LDA gives body-centered cubic aluminum (under an applied pressure of 10 GPa) a DOS within ~0.2 eV of E_F of 0.387 states/eV per atom and a mean Fermi velocity ⟨v_F⟩ of 15.98 10⁵ m/s.

r²SCAN gives Sn2Ir (No. 225) ((110) plane strained biaxially by -0.75%) a mass per unit volume of 11.08 g/cm³, an average nearest-neighbor distance ⟨d_NN⟩ of 2.747 Å, a d_min(Ir–first shell) of 2.747 Å, a first-shell Ir bond distance (max.) of 2.763 Å and a strain perpendicular to the (110) plane of 0.963 %.

SCC-DFTB (tight binding) gives carbon (No. 12) (-0.5% uniaxial deformation along [100]) a directional harmonic mean hole mass ⟨1/m_h*⟩⁻¹ of 0.704 m₀, a strain energy of 0.628 meV per atom and a uniaxial tensile stress (negative in compression) of -6.687 GPa. As measured, C (diamond, Fd-3m) has a hole mass of 1.1 m_e (single crystal, effective mass from Hall data, natural p-type, Hall measurements).

GGA-PBEsol gives Mg3SeTe2 (No. 164) a computed minimum direct energy gap of 1.471 eV.

GGA-PBEsol predicts that MnFe5CoGe (Pm) has a ΔH_f of -0.04 eV per atom.

PBEsol+SOC gives AgLuOSe (No. 129) a directional harmonic mean hole mass ⟨1/m_h*⟩⁻¹ of 0.282 m₀.

vdW-DF-cx predicts that Ag4SeF2 (No. 139) has a ΔH_f of -0.41 eV per atom.

mBEEF gives Ag2CaC2O6 (No. 147) (remark: doubtful: it includes the strain energy of another functional's geometry) a ΔH_f of -1.60 eV per atom.

BEEF-vdW gives Ag5Pt (No. 189) a volume per atom of 18.0 Å³/atom.

r²SCAN predicts that Ga5ScN6 (Pmm2) (on the lattice of Ga5AlN6) has an average nearest-neighbor distance ⟨d_NN⟩ of 1.926 Å and an average nearest-neighbor distance at the 4-coordinate Sc site of 2.039 Å.

GGA-PBEsol predicts that Ga6PAs5 (No. 8) has a volume per atom of 22.2 Å³/atom.

GW (G0W0@HSE06) gives cubic aluminum nitride (No. 216) (under an applied pressure of 3 GPa) a computed minimum direct energy gap of 6.646 eV. As measured, AlN (F-43m) has a smallest direct gap of 5.93 eV (film, spectroscopic ellipsometry).

HISS gives AgK5O2Te (No. 123) (remark: without LO-TO splitting) a maximum zone-center phonon frequency (no LO-TO splitting) of 540 cm⁻¹.

PET-OMat-S (machine-learned potential) gives Ni2Pt3Fe2 (No. 107) a ΔH_f of -0.13 eV per atom.

GGA-PBEsol gives Cd2CuV (No. 123) (cell parameters taken from VCuGa2) a net spin moment of 0.25 μ_B/atom.

MACE-MPA-0 (machine-learned potential) gives Ni4Co3Pt3 (No. 156) (remark: without LO-TO splitting) a maximum zone-center phonon frequency (no LO-TO splitting) of 263 cm⁻¹.

r²SCAN gives Ni7Ge (No. 25) a DOS within ~0.2 eV of E_F of 1.407 states/eV per atom, a spin polarisation near the Fermi level of -70.59 % and a maximum local spin moment of 0.736 Bohr magnetons.

HSE predicts that epsilon-iron monosilicide (No. 198) has a computed bandgap energy of 1.50 eV. In experiments on it, the band gap is 0.05 eV (B20 (ε)).

GGA-PBEsol predicts that Ni2PdFe2Mn (No. 99) has a transverse sound velocity v_t of the polycrystalline aggregate of 3.022 km s⁻¹ and a Debye characteristic temperature from elastic data of 439.9 K.

GGA-PBEsol predicts that GaPt6Sc (No. 123) has a lowest zone-center optical phonon frequency (negative if imaginary) of 80.37 cm⁻¹.

HSE03 gives Pd6ZnHf (No. 123) a computed bandgap energy of 0.00 eV.

GGA-PBEsol gives ordered CdTe0.75Se0.25 (No. 215) ((001) plane strained biaxially by -0.8%) a directional harmonic mean hole mass ⟨1/m_h*⟩⁻¹ of 0.134 m₀, a strain energy of 0.622 meV per atom and an average in-plane normal stress (+ tensile, − compressive) of -0.345 GPa.

SevenNet-0 (machine-learned potential) predicts that Zn2GeVP4 (No. 82) has a bulk modulus B of 65 GPa.

GGA-PBEsol gives AlNd2NO3 (No. 107) a maximum local spin moment of 2.860 Bohr magnetons.

r²SCAN gives Ag4Au5Pd (No. 65) a Debye characteristic temperature from elastic data of 176.9 K.

HSE gives Al3CrCd2O8 (No. 166) (cell parameters taken from Zn2CrAl3O8) a computed bandgap energy of 4.53 eV.

r²SCAN predicts that Co8BC3 (No. 12) (without spin polarization) has a volume per atom of 9.0 Å³/atom.

SevenNet-0 (machine-learned potential) predicts that AuLi3F6 (No. 146) has a lowest zone-center optical phonon frequency (negative if imaginary) of -194.7 cm⁻¹.

GGA-PBEsol gives Ir2CoPt (P4mm) (spins parallel) a DOS within ~0.4 eV of E_F of 1.178 states/eV per atom, a spin polarisation near the Fermi level of -14.61 % and a maximum local spin moment of 1.459 Bohr magnetons.

GGA-PBEsol predicts that V5NbTa8 (No. 6) (-3% uniaxial deformation along [100]) has a DOS within ~0.4 eV of E_F of 1.425 states/eV per atom, a strain energy of 5.894 meV per atom and a uniaxial tensile stress (negative in compression) of -3.582 GPa.

GGA-PBEsol gives AlB4P4Sb (Imm2) a ΔH_f of -0.12 eV per atom.

SevenNet-l3i5 (machine-learned potential) gives Hg4Au (No. 87) a lowest zone-center optical phonon frequency (negative if imaginary) of -29.23 cm⁻¹.